Computed values

With SevenNet-l3i5 (machine-learned potential), we obtain for Al1 Cu2 Pt1 (Cmmm) (remark: without LO-TO splitting) a top zone-centre optical mode of 320 cm-1. Calculations on B2 CoGa (Pm$\bar{3}$m) (+3% (110) biaxial strain, out-of-plane dimension fixed) with SevenNet-0 (machine-learned potential) (remark: without LO-TO splitting) yield a top zone-centre optical mode of 174 cm-1. With MACE-MPA-0 (machine-learned potential), we obtain for MnWPAs (P3m1) (remark: not the ground state; without LO-TO splitting) a top zone-centre optical mode of 352 cm-1. With EAM (force field), we obtain for Al1 Au1 Pd6 (P4/mmm) (remark: without LO-TO splitting) a top zone-centre optical mode of 269 cm-1. With MACE-MPA-0 (machine-learned potential), we obtain for Si4 Ti3 V1 (Pmmm) (remark: without LO-TO splitting) a top zone-centre optical mode of 379 cm-1. Calculations on elpasolite (K$_2$NaAlF$_6$) with r²SCAN (remark: without LO-TO splitting) yield a top zone-centre optical mode of 591 cm-1. Experimentally, it has a highest zone-centre phonon of 590 cm⁻¹ (infrared band). Calculations on O5 Ru1 W1 (I4mm) with SevenNet-0 (machine-learned potential) (remark: without LO-TO splitting) yield a top zone-centre optical mode of 945 cm-1. Calculations on Al2 Ni7 Sn2 (P$\bar{6}$m2) with MACE-MPA-0 (machine-learned potential) (remark: without LO-TO splitting) yield a top zone-centre optical mode of 290 cm-1. Calculations on Cd1 S1 (P6$_3$mc) (fixed CdSe cell) with r²SCAN (remark: without LO-TO splitting) yield a top zone-centre optical mode of 246 cm-1. In the lab, Cd1 S1 (F-43m) shows a highest zone-centre phonon of 246 cm⁻¹ (film, 4.1 nm, 100 K, in situ resonant Raman). With SevenNet-l3i5 (machine-learned potential), we obtain for As1 Cu8 Sb3 (P4mm) (remark: without LO-TO splitting) a top zone-centre optical mode of 194 cm-1. With SevenNet-l3i5 (machine-learned potential), we obtain for Hf1 O6 Pb1 Sr2 (P4/mmm) (remark: without LO-TO splitting) a top zone-centre optical mode of 717 cm-1. Calculations on TiAgAl2 (P4/mmm) (at 6 GPa) with EAM (force field) (remark: doubtful: it relaxed to a cell whose proportions differ from the given one's by over 8%; without LO-TO splitting) yield a top zone-centre optical mode of 310 cm-1. Calculations on Pt1 Te2 (P$\bar{3}$m1) (+1% uniaxial strain parallel to [0001]) with r2SCAN+D3(BJ) (remark: without LO-TO splitting) yield a top zone-centre optical mode of 171 cm-1. Calculations on Au3 Cu3 Sn2 (R$\bar{3}$m) with MACE-MPA-0 (machine-learned potential) (remark: without LO-TO splitting) yield a top zone-centre optical mode of 140 cm-1. With PBEsol, we obtain for β1-PdZn (+1% uniaxial strain parallel to [100]) (remark: without LO-TO splitting) a top zone-centre optical mode of 213 cm-1. With rev-vdW-DF2, we obtain for Mo1 S1 Se1 (P$\bar{3}$m1) (-4.5% (0001) biaxial strain) (remark: without LO-TO splitting) a top zone-centre optical mode of 445 cm-1. Experiment gives Mo1 S1 Se1 (Janus 2H-type monolayer, P3m1) a highest zone-centre phonon of 441 cm⁻¹ (monolayer, 298 K, Raman).